Calculated properties

crystal	symmetry	case	expt.	functional	remark	result
tetragonal CLaRu2Zn2	P4/mmm, no. 123	-	-	PBEsol	without LO-TO splitting	highest-frequency Γ mode without LO–TO splitting 493 cm^-1
orthorhombic C5GeSnV5	Pmm2, no. 25	-	-	PBEsol	-	N(E) within ~0.4 eV of EF 0.798 states/eV per atom; spin polarisation in the vicinity of the Fermi level 12.07 %; max. atomic spin moment ms 0.986 μ_B
hexagonal AlGaMg4Pd2	P-6m2, no. 187	-	-	mBEEF	-	N(E) within ~0.2 eV of EF 0.311 states/eV per atom
tetragonal Al3Cu2	I4/mmm, no. 139	-	-	r2SCAN	-	N(E) within ~0.2 eV of EF 0.329 states/eV per atom
baddeleyite-type O2Ti	P21/c, no. 14	-	volume 8.68 Å³/atom (diffraction)	optB86b-vdW+U	-	volume 10 Å³ per atom
trigonal GePbSi	P-3m1, no. 164	-	-	r2SCAN	-	N(E) within ~0.2 eV of EF 0.411 states/eV per atom
Sc3RuIr2Pb3	P-62m	-	-	PET-OMAD-S (machine-learned potential)	without LO-TO splitting	highest-frequency Γ mode without LO–TO splitting 235 cm^-1
Ta2GaC MAX phase	P63/mmc	-2% biaxial strain in the (0001) plane	unstrained Ta2GaC (MAX phase, P63/mmc): a = 3.1, c = 13.57 Å; unstrained Ta2GaC (P63/mmc): density 13.05 g/cm³ (theoretical density from lattice parameters)	r2SCAN	-	lattice parameter a 3.046 Å; c lattice constant 13.83 Å; mass density 13.26 g cm⁻³; average distance from each atom to its closest neighbor 2.327 Å; smallest first-neighbour distance of carbon 2.166 Å; largest C–ligand distance in the first coordination shell 2.166 Å
trigonal Au3CoSn4	P-3m1, no. 164	-	-	LDA	-	formation energy -0.2 eV per atom
S2Sn	-	2D form	-	HSE06@PBE	-	computed bandgap energy 2.4 eV
tetragonal Cu2GeV	I4/mmm, no. 139	under uniaxial strain of +2% in the [110] direction	-	PBEsol	-	N(E) within ~0.2 eV of EF 0.834 states/eV per atom; average electron speed at the Fermi level 3.320 10⁵ m/s; energy relative to the unstrained structure 3.538 meV/atom; σ (uniaxial, tension positive) 4.532 GPa
orthorhombic Hf3OPd	Cmcm, no. 63	-	-	r²SCAN+rVV10	-	N(E) within ~0.2 eV of EF 0.516 states/eV per atom
Ag2CdGeTe3S	P1	P1 order with 50% unlike pairs	-	TPSSh	doubtful: it includes the strain energy of another functional's geometry	energy relative to the P1 ordering with 67% unlike pairs 10.46 meV/atom
Cu3Mg	Pm-3m	on the lattice of Cu3Ag	-	r2SCAN	-	N(E) within ~0.2 eV of EF 0.296 states/eV per atom; polycrystalline shear modulus in the Voigt-Reuss-Hill approximation 46.71 GPa; isotropic Young's modulus in the Voigt–Reuss–Hill (VRH) scheme 122.8 GPa; elastic tensor component C11 141.9 GPa; elastic tensor component C12 94.51 GPa; elastic tensor component C44 73.38 GPa
triclinic CuO6V2	P-1, no. 2	+2% [001] uniaxial strain, lateral dimensions fixed	unstrained CuO6V2 (triclinic, P-1): ordered moment 0.7 μB (for Cu, 0 K, powder neutron diffraction with NMR extrapolation)	HSE06	-	max. atomic spin moment ms 0.773 μ_B
orthorhombic Ni3Ru2	Immm, no. 71	-	-	PBEsol	-	mass density 10.82 g cm⁻³; average distance from each atom to its closest neighbor 2.522 Å; lattice parameter a 2.555 Å; lattice parameter b 3.597 Å; c lattice constant 12.63 Å; mean bond length between the Ru site and its 12 nearest neighbours 2.541 Å
trigonal AgAl5PtRh	P3m1, no. 156	-	-	PBEsol	-	computed bandgap energy 0.0 eV
orthorhombic Al2GaLuN4	Cmmm, no. 65	-	-	SevenNet-l3i5 (machine-learned potential)	-	formation energy -1.0 eV per atom
PbTe	P63/mmc	+2% uniaxial strain along [0001], other dimensions held	unstrained PbTe (Fm-3m): refractive index 5.5 (infrared, over 3.5-40 um)	WC	-	strong-absorption onset (α = 10 μm⁻¹) 1.384 eV; R(589 nm) 62.56 %; real part of the complex refractive index at 589 nm 4.607; extinction coefficient k at 589 nm 4.217; real part of the complex refractive index at 193 nm 0.548; extinction coefficient k at 193 nm 1.631
trigonal FeINaO6	P312, no. 149	pressurized to 5 GPa	-	M08-SO	-	computed bandgap energy 6.0 eV
rhombohedral Ag2AlNiSc4	R-3m, no. 166	-	-	PBEsol	-	N(E) within ~0.2 eV of EF 0.783 states/eV per atom; polycrystalline shear modulus in the Voigt-Reuss-Hill approximation 34.75 GPa; isotropic Young's modulus in the Voigt–Reuss–Hill (VRH) scheme 92.92 GPa; elastic tensor component C11 145.2 GPa; elastic tensor component C12 83.89 GPa; elastic tensor component C13 55.35 GPa
Mn3Co4Ga	I4/mmm	-	-	PBEsol+DMFT	-	computed bandgap energy 0.0 eV
monoclinic PtS4W	P2/m, no. 10	-	-	r2SCAN	-	N(E) within ~0.2 eV of EF 0.436 states/eV per atom
murdochite-type Mg6MnO8	-	+1% [001] uniaxial strain, lateral dimensions fixed	-	r2SCAN	-	magnetic moment 0.2 Bohr magnetons per atom
trigonal Ba3SSe2	P-3m1, no. 164	+2% (11-20) biaxial strain, out-of-plane dimension fixed	-	MACE-MPA-0 (machine-learned potential)	-	energy relative to the unstrained structure 8.623 meV/atom; average in-plane stress (σxx + σyy)/2 (tensile > 0) 1.823 GPa
monoclinic Pb3Te7Zn4	Cm, no. 8	-	-	HSE06	-	lattice parameter a 14.84 Å; lattice parameter b 4.447 Å; c lattice constant 15.12 Å; mass density 5.912 g cm⁻³; average distance from each atom to its closest neighbor 2.742 Å; lattice angle β of the conventional cell 90.65 degrees
triclinic C22H12Te4	P-1, no. 2	-	-	DD-RSH-CAM	-	computed Eg (direct) 2.141 eV
cubic Cu2H4NaRb	F-43m, no. 216	-	-	r2SCAN	-	conduction-band effective mass 0.52 m_0
L10 FeNi	P4/mmm, no. 123	-	volume 11.49 Å³/atom (diffraction)	MACE-MPA-0 (machine-learned potential)	not the ground state	volume 11 Å³ per atom
rhombohedral BiO2Yb	R-3m, no. 166	-	-	SCAN	-	N(E) within ~0.2 eV of EF 0.277 states/eV per atom; average electron speed at the Fermi level 5.408 10⁵ m/s
orthorhombic Co4FePt6Rh	Pmm2, no. 25	-	-	SevenNet-l3i5 (machine-learned potential)	-	volume 14 Å³ per atom
trigonal CdMgSe2	P3m1, no. 156	-	-	HSE06@PBE	-	computed Eg (direct) 2.201 eV